Simulation summary

titanium(IV) oxide (TiO2) (space group P4_2/nmc, no. 137) / PET-OMat-S (machine-learned potential) / mean atomic volume 10 Å^3/atom [expt.: TiO2 (P42/mnm): volume 10.38 Å³/atom (diffraction)]